{"compound": "Tl2H2I3Br", "space_group": "Fmm2", "method": "GGA-PBEsol", "mean electronic relative permittivity": 5.687, "long-wavelength refractive index (mean over directions)": 2.385}
{"compound": "Cd3Mg2S4Se", "space_group": "Imm2", "system": "cell parameters taken from Mg2Zn3S4Se", "method": "r²SCAN", "mean electronic relative permittivity": 4.885, "long-wavelength refractive index (mean over directions)": 2.210}
{"compound": "AgKC2N2", "space_group": "C2/m", "method": "r²SCAN", "mean electronic relative permittivity": 2.382, "long-wavelength refractive index (mean over directions)": 1.543, "measured": "AgKC2N2 (P-31c): refractive index 1.602 (powder, at 589 nm, along c, grain immersion in index oils)"}
{"compound": "AlNaCs2F6", "space_group": "Fm-3m", "method": "LDA", "mean electronic relative permittivity": 2.322, "long-wavelength refractive index (mean over directions)": 1.524, "birefringence (extraordinary less ordinary index)": 0.000}
{"compound": "Cs2Sn2Te5S", "space_group": "P1", "method": "GGA-PBEsol", "remark": "doubtful", "mean electronic relative permittivity": 8.919, "long-wavelength refractive index (mean over directions)": 2.986}
{"compound": "Bi2SrO6", "space_group": "P-31m", "system": "under 12 GPa", "method": "PBEsol+D3(BJ)", "mean electronic relative permittivity": 4.407, "long-wavelength refractive index (mean over directions)": 2.099, "birefringence (extraordinary less ordinary index)": -0.241}
{"compound": "sodium alanate", "space_group": "Cmcm", "method": "GGA-PBEsol", "mean electronic relative permittivity": 3.024, "long-wavelength refractive index (mean over directions)": 1.739}
{"compound": "BeZnSe2", "space_group": "Pna21", "method": "GGA-PBEsol", "mean electronic relative permittivity": 6.683, "long-wavelength refractive index (mean over directions)": 2.585}
{"compound": "CsKAuSb", "space_group": "P21/m", "method": "r²SCAN", "remark": "doubtful", "mean electronic relative permittivity": 6.608, "long-wavelength refractive index (mean over directions)": 2.571}
{"compound": "RbKCs2Te2", "space_group": "P-4m2", "method": "GGA-PBEsol", "mean electronic relative permittivity": 3.602, "long-wavelength refractive index (mean over directions)": 1.898, "birefringence (extraordinary less ordinary index)": 0.000}
{"compound": "InZn3AgS5", "space_group": "P1", "system": "under 2 GPa", "method": "GGA-PBEsol", "remark": "doubtful", "mean electronic relative permittivity": 6.716, "long-wavelength refractive index (mean over directions)": 2.591, "measured": "InZn3AgS5 (hexagonal) at ambient pressure: refractive index 2.31 (at 1064 nm, in the basal plane)"}
{"compound": "AgYOS", "space_group": "R-3m", "method": "GGA-PBEsol", "remark": "doubtful", "mean electronic relative permittivity": 6.645, "long-wavelength refractive index (mean over directions)": 2.578}
{"compound": "SnPtS4", "space_group": "P-3m1", "method": "AK13", "mean electronic relative permittivity": 8.187, "long-wavelength refractive index (mean over directions)": 2.861, "birefringence (extraordinary less ordinary index)": -0.968}
{"compound": "NaGeAs", "space_group": "R3m", "method": "N12", "remark": "doubtful", "mean electronic relative permittivity": 12.48, "long-wavelength refractive index (mean over directions)": 3.533}
{"compound": "BiLu2SbO6", "space_group": "R3", "method": "GGA-PBEsol", "mean electronic relative permittivity": 5.090, "long-wavelength refractive index (mean over directions)": 2.256, "birefringence (extraordinary less ordinary index)": -0.053}
{"compound": "GaLaSe2", "space_group": "P21", "method": "GGA-PBEsol", "remark": "doubtful", "mean electronic relative permittivity": 15.20, "long-wavelength refractive index (mean over directions)": 3.898}
{"compound": "CsNa2SbSe4", "space_group": "I-42m", "method": "LDA", "mean electronic relative permittivity": 4.646, "long-wavelength refractive index (mean over directions)": 2.155}
{"compound": "Pb4SrBaTe6", "space_group": "C2/m", "method": "r²SCAN", "mean electronic relative permittivity": 12.71, "long-wavelength refractive index (mean over directions)": 3.565}
{"compound": "GaAlSb2O8", "space_group": "P2", "method": "r²SCAN", "mean electronic relative permittivity": 3.954, "long-wavelength refractive index (mean over directions)": 1.988}
{"compound": "AlLiCs2H6", "space_group": "P-3m1", "method": "r²SCAN", "mean electronic relative permittivity": 3.159, "long-wavelength refractive index (mean over directions)": 1.778, "birefringence (extraordinary less ordinary index)": -0.004}
{"compound": "KCsAs2O4", "space_group": "C2", "method": "r2SCAN+D3(BJ)", "mean electronic relative permittivity": 3.117, "long-wavelength refractive index (mean over directions)": 1.766}
{"compound": "ordered AgCl0.75Br0.25", "space_group": "I-42m", "method": "r²SCAN", "mean electronic relative permittivity": 3.638, "long-wavelength refractive index (mean over directions)": 1.907}
{"compound": "Be2CdZnSe4", "space_group": "R3m", "method": "r2SCAN+D4", "mean electronic relative permittivity": 6.064, "long-wavelength refractive index (mean over directions)": 2.463, "birefringence (extraordinary less ordinary index)": 0.078}
{"compound": "tetragonal hafnium oxide", "method": "LDA", "mean electronic relative permittivity": 5.170, "long-wavelength refractive index (mean over directions)": 2.274, "birefringence (extraordinary less ordinary index)": -0.096, "measured": "HfO2 (phase not stated): electronic permittivity 4 (from refractive index squared), refractive index 1.95 (infrared)"}
{"compound": "SrHN", "space_group": "Cmcm", "method": "r2SCAN+D3(BJ)", "mean electronic relative permittivity": 4.009, "long-wavelength refractive index (mean over directions)": 2.002}
{"compound": "SnIn2I4", "space_group": "C2/m", "system": "under 0.5 GPa", "method": "GGA-PBEsol", "remark": "doubtful", "mean electronic relative permittivity": 10.22, "long-wavelength refractive index (mean over directions)": 3.196}
{"compound": "zircon-type yttrium orthovanadate", "method": "LDA", "mean electronic relative permittivity": 4.306, "long-wavelength refractive index (mean over directions)": 2.075, "birefringence (extraordinary less ordinary index)": 0.210, "measured": "refractive index 2.1 (tetragonal, single crystal, average index), size of the birefringence 0.2225 (single crystal, at 633 nm, 298 K)"}
{"compound": "titanite-type AlCaSiO4F", "method": "r2SCAN+D3(BJ)-ATM", "mean electronic relative permittivity": 2.783, "long-wavelength refractive index (mean over directions)": 1.668}
{"compound": "ordered In0.75Al0.25P", "space_group": "I-42m", "method": "r2SCAN+D3(BJ)-ATM", "mean electronic relative permittivity": 8.931, "long-wavelength refractive index (mean over directions)": 2.989}
{"compound": "SrCs2F4", "space_group": "I4/mmm", "method": "GGA-PBEsol", "mean electronic relative permittivity": 2.286, "long-wavelength refractive index (mean over directions)": 1.512, "birefringence (extraordinary less ordinary index)": 0.019}
{"compound": "ZrCaGe2O7", "space_group": "C2", "method": "GGA-PBEsol", "mean electronic relative permittivity": 3.708, "long-wavelength refractive index (mean over directions)": 1.926}
{"compound": "GaZn2LiS4", "space_group": "I-42m", "method": "SG4", "mean electronic relative permittivity": 5.527, "long-wavelength refractive index (mean over directions)": 2.351, "birefringence (extraordinary less ordinary index)": 0.031}